Formula; Symmetry; System; expt.; Theory; Remark; Result
LaPt3Sn; P2; Bi replacing Sn (Bi(Sn)), 1 in 6; -; PET-OMAD-S (machine-learned potential); -; substitution energy 0.9 eV
scheelite-type LuVO4; -; (101) surface, 13.5 Å film; bulk LuVO4 (I41/amd): band gap = 3.79 eV (normal-incidence reflectance maximum); DFT-r2SCAN; -; calculated bandgap 3.1 eV
AgCuAu2Sn2; Immm; (001) surface, 20.3 Å film; -; DFT (LDA); doubtful: it includes the strain energy of another functional's geometry; specific surface energy 1.0 J m-2
spinel Mg2GeO4; -; Ag replacing Mg (Ag(Mg)), 1 in 16; -; DFT-r2SCAN; -; "cell parameter a 8.289 Å; avg. dopant–NN distance (6 neighbors) 2.229 Å; relative change in volume per atom 1.509 %"
FePd6Au5; Cmmm; (010) surface, 6.0 Å film; -; EAM (force field); -; specific surface energy 1.3 J m-2
Co; Fm-3m; (111) surface, 10.0 Å film; Co (Fm-3m): mean surface energy = 1.95 J/m² (solid-vapour, near melting point); DFT-r2SCAN; -; specific surface energy 2.4 J m-2
TiW2Mn; F-43m; (110) surface, 8.6 Å film; -; BLYP; doubtful: it includes the strain energy of another functional's geometry; specific surface energy 2.3 J m-2
IrAl3; Cmcm; (010) surface, 9.5 Å film; -; DFT (LDA); -; WF 4.4 eV
Pt5PdSe12; C2/m; neutral Pt interstitial (Pt(i)), 36-atom cell; -; HSE06+D3(BJ); -; density of states within about 0.4 eV of the Fermi energy 0.225 states/eV per atom
MgPbSn4Se6; P2/m; neutral Sn vacancy defect (Vac(Sn)) (site 2 of 2), 24-atom cell, from the pure elements; -; optB88-vdW; -; E_f 1.3 eV
Mo12PtAg2Al; P2/m; neutral Mo antisite on the Ag site (Mo(Ag)) (site 1 of 2), 32-atom cell, from the pure elements; -; DFT-r2SCAN; -; E_f -1.3 eV
brookite TiO2; Pbca; (010) surface, 13.8 Å film; TiO2 (phase not stated): ionisation energy = 7.3 eV; SCAN; -; ionization energy 8.1 eV
Mg2CdSe3; Cc; As replacing Se (As(Se)) (site 3 of 3), 16.7% As; -; DFT-PBEsol; -; calculated ε(lowest unoccupied) − ε(highest occupied) 0.000 eV
SrCoSeO6; P312; (11-20) surface, 7.3 Å film; -; DFT-r2SCAN; -; total magnetic moment per atom 0.3 μ_B/atom
wurtzite GaAs; P63mc; -; GaAs (zincblende, F-43m): band gap = 1.43 eV; DFT-HSE06; -; "calculated maximum gap around the Fermi energy 1.370 eV; calculated ε(lowest unoccupied) − ε(highest occupied) 1.370 eV"
LuIrAl; P-62m; (10-10) surface, 17.9 Å film; -; DFT-r2SCAN; -; WF 3.3 eV
Sr2Pt2Sb3As; Amm2; -; -; DFT-PBEsol; -; heat of formation -0.8 eV atom⁻¹
C40 CrSi2; P6_222; (0001) surface, 8.4 Å film; -; DFT-r2SCAN; -; "mean nearest-neighbour (NN) spacing 2.384 Å; vertical distance between the film's topmost and bottommost nuclei 6.406 Å; separation of the closest pair of atoms 2.330 Å"
ZrTaSi; P4/nmm; neutral Zr vacancy defect (Vac(Zr)), 24-atom cell; -; HSE03+SOC; -; density of states within about 0.4 eV of the Fermi energy 0.488 states/eV per atom
CaZnAs; C2/m; (100) surface, 9.8 Å film; -; DFT-r2SCAN; -; specific surface energy 1.0 J m-2
Zn2TaN3; Cmc2_1; (100) surface, 9.7 Å film; -; DFT-HSE06; -; specific surface energy 1.0 J m-2
K2Mg2Si2O7; P-31m; (10-10) surface, 13.2 Å film; -; DFT-r2SCAN; -; ionization energy 4.3 eV
Ba2Bi5As; Cm; -; -; DFT-r2SCAN; -; "density ρ 7.842 g/cm³; mean nearest-neighbour (NN) spacing 3.030 Å; cell parameter a 11.21 Å; unit cell dimension b 8.671 Å; unit cell dimension c 6.636 Å; angle β between the conventional lattice vectors a and c 113.7 degrees"
Cd6SSe3Te2; Pm; Bi replacing Te (Bi(Te)) (site 1 of 2), 1 in 8; -; DFT-HSE06; -; "total spin moment per cell 1 μB; maximum atom-resolved spin moment 0.246 μB"